## FeB-type TiSi [Pnma], (010) face, 5.5 Å thin film
LDA results
remark: doubtful: it includes the strain energy of another functional's geometry
surface energy: 2.26 J/m²

## InGaAsSb [P3m1], (11-20) face, 8.6 Å thin film
vdW-DF-cx results
electron affinity: 3.69 eV

## Si3GeSn2 [P3m1], neutral missing Sn atom (site 2 of 2), 24 atoms per supercell, pure elements as reference
r²SCAN+SOC results
remark: doubtful: it includes the strain energy of another functional's geometry
defect formation energy: 0.04 eV

## ordered In0.5Ga0.5Sb [Cm], (010) face, 11.4 Å thin film
PBEsol results
calculated band gap: 0.00 eV
experimental value: bulk In0.5Ga0.5Sb (alloy, F-43m): band gap = 0.34 eV

## hexagonal diamond Si [P63/mmc], (10-10) surface, 16.6 Å film, hydrogen-capped
PBE results
ionization potential: 4.39 eV

## NbW2Mo3 [Amm2], (010) surface, 6.8 Å film
MACE-MPA-0 (machine-learned potential) results
surface energy: 2.96 J/m²

## BiSbSeTe2 [R3m], atomically thin sheet, 1L nanosheet
PBE+D3(BJ) results
cleavage energy: 0.47 J/m²

## intermetallic AgAl3 [P4/mmm], substitutional Cd impurity at the Al site (next to 4 Ag and 8 Al), (001)-oriented, in-plane biaxial strain of -1%, 1 of 24 sites doped
PBE results
lattice constant a: 2.860 Å
lattice constant c: 8.136 Å
mean distance from the doped site to its 12 nearest neighbours: 2.912 Å
change in volume per atom: 0.850 %

## rutile GeO2, (100) face, 4.4 Å thin film
HSE06 results
calculated band gap: 4.25 eV
experimental value: bulk GeO2 (rutile, P42/mnm): band gap = 4.68 eV (10 K, optical absorption)

## lithium cobalt iron silicide LiCo3Fe3Si4 [R3m]
WC results
density of states within about 0.4 eV of the Fermi level: 0.735 states/eV per atom
spin polarisation near the Fermi level: -46.04 %
largest spin moment on one atom: 1.783 μB

## ordered IrSi0.25Ge0.75 [R3], neutral Ir-on-Ge antisite, 32 atoms per supercell, pure elements as reference
PBE results
remark: doubtful: it includes the strain energy of another functional's geometry
defect formation energy: 1.58 eV

## alpha-cristobalite-like CO2 [P41212]
PBE results
volume: 7.8 Å³ per atom
experimental value: CO2 (Pa-3): volume = 14.82 Å³/atom (150 K, diffraction)

## FeCo [Pm-3m]
revPBE results
remark: doubtful
density of states within about 0.4 eV of the Fermi level: 0.761 states/eV per atom
spin polarisation near the Fermi level: -60.61 %

## CuPt-ordered In2AsSb [R3m], (11-20) surface, 4.5 Å film
HSE06 results
ionization potential: 5.31 eV

## BiSbI6 [R3], atomically thin sheet, 2-layer-thick film
PBE+D3(BJ) results
remark: doubtful
hole mass (harmonic mean over directions): 2.166 m_e

## ordered KBr0.5Cl0.5 [P4/mmm], neutral Cl-on-Br antisite, 32-site supercell
HSE06@PBE results
calculated widest gap near the Fermi level: 5.661 eV
calculated gap between filled and empty levels: 5.661 eV